First-principles data

Formula; Symmetry; System; experiment; Functional; Remark; Result
ZnHfSb2; No. 160; -; -; DFT-PBEsol; -; volume 30.8 Å³ per atom
Ag2FeAlF7; No. 74; -; -; PBE+U; -; magnetic moment 0.00 μB per atom
B6N5P; Cm; -; -; MACE-MPA-0 (machine-learned potential); -; "shear modulus (Hill average) 185.2 GPa; Young's modulus (Hill average) 460.0 GPa; Poisson's ratio (Hill average) 0.242; Vickers hardness (empirical estimate) 27.97 GPa; longitudinal speed of sound in a polycrystal 12.82 km/s; transverse speed of sound in a polycrystal 7.485 km/s"
Co3Pd2; I4/mmm; no spin; -; DFT-PBE; -; calculated band gap 0.00 eV
Si2GeN4; No. 11; +2% uniaxial strain along [100]; -; DFT-PBE; doubtful: it includes the strain energy of another functional's geometry; energy relative to the unstrained cell -1.891 meV/atom
Mg4CdS5; I-4m2; -; -; vdW-DF-C09; -; hole mass (harmonic mean over directions) 0.744 m_e
Cr3Fe3Sn2; No. 187; -2% uniaxial strain along [0001]; -; vdW-DF-cx; -; calculated band gap 0.00 eV
ordered Cs0.5Li0.5TaO3; No. 160; -; -; DFT-PBEsol; -; formation energy -2.58 eV per atom
CrMnO4; No. 65; -; -; DFT-r2SCAN; -; "density of states within about 0.2 eV of the Fermi level 0.203 states/eV per atom; spin polarisation near the Fermi level -99.01 %; largest spin moment on one atom 2.616 μB"
tetragonal perovskite strontium tin oxide; -; -; -; DFT-PBE; without LO-TO splitting; highest zone-center phonon 708 cm⁻¹
SrSnS3; P63mc; -; -; MACE-MPA-0 (machine-learned potential); -; volume 26.5 Å³ per atom
Bi2Sb2SeTe5; Pm; -; -; PET-MAD-S 1.6 (machine-learned potential); -; bulk modulus 22 GPa
Ti8CN3; P2/m; -; -; PET-MAD-S 1.6 (machine-learned potential); without LO-TO splitting; highest zone-center phonon 658 cm⁻¹
orthorhombic tridymite (silicon(IV) oxide); No. 20; -; volume = 15.08 Å³/atom (diffraction); BKS (force field); -; volume 14.8 Å³ per atom
Se; P3121; -; hole mass = 1.4 m_e (trigonal, density-of-states); DFT-PBEsol; -; hole mass (harmonic mean over directions) 0.208 m_e
Ti3CN2; No. 71; -; -; DFT-PBE; -; density of states within about 0.2 eV of the Fermi level 0.355 states/eV per atom
1T-NbTe2; P-3m1; -; NbTe2 (monoclinic distorted 1T, C2/m): highest zone-centre phonon = 254.1 cm⁻¹ (Raman spectroscopy); DFT (LDA); without LO-TO splitting; highest zone-center phonon 260 cm⁻¹
CdI2-type MgI2; P-3m1; -; volume = 34.18 Å³/atom (150 K, diffraction); PBE+D3(BJ); -; volume 33.5 Å³ per atom
lithium hexafluoromanganate(IV); No. 163; -; -; DFT-PBE; doubtful: it includes the strain energy of another functional's geometry; formation energy -2.63 eV per atom
MoSeTe; No. 160; -; -; PET-OMat-S+D3(BJ) (machine-learned potential); -; "shear modulus (Hill average) 35.99 GPa; Young's modulus (Hill average) 89.50 GPa; elastic constant C11 167.1 GPa; elastic constant C12 32.74 GPa; elastic constant C13 21.84 GPa; elastic constant C33 75.82 GPa"
MgCdZnTe3; No. 156; +1% biaxial strain in the (0001) plane, other dimensions held; -; DFT-PBEsol; -; electron effective mass 0.09 electron masses
W2MoS3Se3; Cm; +1.5% biaxial strain in the (001) plane; -; PBE+D3(BJ); -; "energy relative to the unstrained cell 6.191 meV/atom; mean in-plane stress, positive in tension 3.636 GPa"
ScInSiGeO7; P1; +1.2% biaxial strain in the (001) plane; -; r2SCAN+D3(BJ)-ATM; -; electron effective mass 0.44 electron masses
Ag5InAsO6; P312; +1% biaxial strain in the (0001) plane; -; DFT-PBEsol; -; "density of states within about 0.4 eV of the Fermi level 0.135 states/eV per atom; energy relative to the unstrained cell 1.674 meV/atom; mean in-plane stress, positive in tension 2.152 GPa"
zirconium disulphide; No. 225; -; -; DFT (LDA); doubtful; density of states within about 0.2 eV of the Fermi level 0.230 states/eV per atom
ordered PbGe0.5Si0.5; No. 160; -; -; DFT-PBEsol; -; "density of states within about 0.2 eV of the Fermi level 0.491 states/eV per atom; mean Fermi velocity 8.673 10⁵ m/s"
TiSn2S6; No. 164; -2.4% biaxial strain in the (0001) plane; -; PBE+D3(BJ); -; strain normal to the (0001) plane 1.570 %
lead metastannate; No. 99; on the lattice of PbTiO3; -; DFT-PBEsol; -; lowest optical phonon at the zone centre (negative if imaginary) 47.24 cm⁻¹
YSc2N3; No. 71; -; -; MACE-MPA-0 (machine-learned potential); -; bulk modulus 188 GPa
Sb2Se2Te; -; freestanding sheet, +1.5% biaxial strain in its plane; -; DFT-PBE; doubtful; ionization energy 5.10 eV
Cd3SeTe2; P3m1; -3.6% uniaxial strain along [0001], other dimensions held; -; PET-MAD-S 1.6 (machine-learned potential); without LO-TO splitting; highest zone-center phonon 185 cm⁻¹
HfWTi2Si4; No. 6; -; -; DFT-PBE; doubtful: it includes the strain energy of another functional's geometry; formation energy -0.56 eV per atom